{"compound": "Li6MgPb2", "space_group": "P-3m1", "method": "r²SCAN", "volume per atom [Å3/atom]": 18.7}
{"compound": "tetragonal Cu2MgSiSe4", "space_group": "I-42m", "method": "HSE", "volume per atom [Å3/atom]": 22.2, "experiment": "Cu2MgSiSe4 (Pmn21): volume 21.98 Å³/atom (293 K, diffraction)"}
{"compound": "In3Te2", "space_group": "P-3m1", "method": "r²SCAN", "volume per atom [Å3/atom]": 32.8}
{"compound": "Zn2Si3O8", "space_group": "P4332", "method": "r²SCAN", "volume per atom [Å3/atom]": 9.5}